## tetragonal ordered Sc0.5Al0.5N (P4/mmm), [110] axis strained by +3.6%, remaining dimensions unchanged
mBJ results
calculated minimum direct energy gap: 1.704 eV

## anatase-type tin dioxide
HSE06 results
calculated minimum direct energy gap: 3.696 eV
experimental value: SnO2 (rutile, P42/mnm): band gap 3.8 eV (powder, UV-vis-NIR diffuse reflectance)

## rhombohedral barium carbonate (R3m)
GW (G0W0 from PBE) results
calculated minimum direct energy gap: 7.312 eV

## rhombohedral magnesium lead selenide (MgPbSe2) (R-3m)
HSE06 results
calculated minimum direct energy gap: 1.433 eV

## rhombohedral lithium scandium sulfide (LiScS2) (R-3m), +2.25% [1-100] uniaxial strain
PBE results
calculated minimum direct energy gap: 2.307 eV

## Ge5Si (P3m1), +0.75% biaxial strain in the (11-20) plane
GFN1-xTB (tight binding) results
calculated minimum direct energy gap: 0.167 eV

## wurtzite cadmium selenide (P6_3mc)
revTPSS results
calculated minimum direct energy gap: 0.807 eV
experimental value: band gap 1.7 eV (bulk)

## tetragonal ordered Mg0.5Cd0.5S (P-4m2)
PBEsol+D3 results
calculated minimum direct energy gap: 2.098 eV

## rhombohedral potassium lanthanum telluride (KLaTe2) (R-3m)
HSE06@PBE results
calculated minimum direct energy gap: 2.823 eV

## wurtzite GaN (P63mc)
LDA results
calculated minimum direct energy gap: 2.158 eV
experimental value: band gap 3.36 eV (300 K, direct)

## trigonal ordered In0.5Ga0.5N (P3m1)
HSE03 results
calculated minimum direct energy gap: 1.223 eV
experimental value: In0.5Ga0.5N (alloy, wurtzite, P63mc): band gap 1.75 eV (film, 295 K, optical absorption)

## 2H delafossite copper indium oxide
r2SCANh results
calculated minimum direct energy gap: 2.182 eV

## SiSn (P-6m2)
HSE06@PBE results
calculated minimum direct energy gap: 0.613 eV

## hexagonal lithium iodide
r2SCAN results
calculated minimum direct energy gap: 5.130 eV
experimental value: LiI (P63mc): optical gap 6.12 eV (film, exciton spectrum)

## rhombohedral rubidium yttrium sulfide (RbYS2) (R-3m)
HSE06@PBE results
calculated minimum direct energy gap: 4.051 eV

## Cu2O (Pn-3m), -1% biaxial strain in the (001) plane
LDA (VWN) results
calculated minimum direct energy gap: 0.566 eV
experimental value: unstrained Cu2O (Pn-3m): band gap 2.1 eV (direct)